Computed values

formula; space group; system; functional; remark; result; experimental value
cubic O3PbZr; Pm-3m, #221; -; DFT-PBE; doubtful; orientationally averaged effective hole mass (harmonic average) 1.639 m_0; -
AlSb; I-4m2, #119; -; r²SCAN+D3(BJ); -; mean atomic volume 22.8 Å3/atom; AlSb (F-43m): volume 28.86 Å³/atom (diffraction)
Ge2SSe; Pmc21, #26; -; MACE-MPA-0 (machine-learned potential); -; formation energy -0.22 eV/atom; -
Cl3CsPb; Pm-3m, #221; lattice parameters set to CsPbBr3 values; DFT-PBE; without LO-TO splitting; highest phonon wavenumber at q = 0 (without LO–TO splitting) 71 cm^-1; -
BaNb3O9Sr2; P4/mmm, #123; -; MACE-MPA-0 (machine-learned potential); without LO-TO splitting; highest phonon wavenumber at q = 0 (without LO–TO splitting) 560 cm^-1; -
C4Hf5N; R-3m, #166; +3.6% biaxial strain parallel to (0001), zero out-of-plane strain; DFT-r2SCAN; -; "average nearest-neighbor distance 2.328 Å; minimum distance from N to its nearest neighbors 2.390 Å; largest N–ligand distance in the first coordination shell 2.390 Å"; -
LuNiO4Sc; I4mm, #107; -; LAK; doubtful: it includes the strain energy of another functional's geometry; formation energy -2.75 eV/atom; -
Cd5S6Zn; R3, #146; ε_biax = -3% in the (0001) plane; MACE-MPA-0 (machine-learned potential); -; mean atomic volume 24.2 Å3/atom; -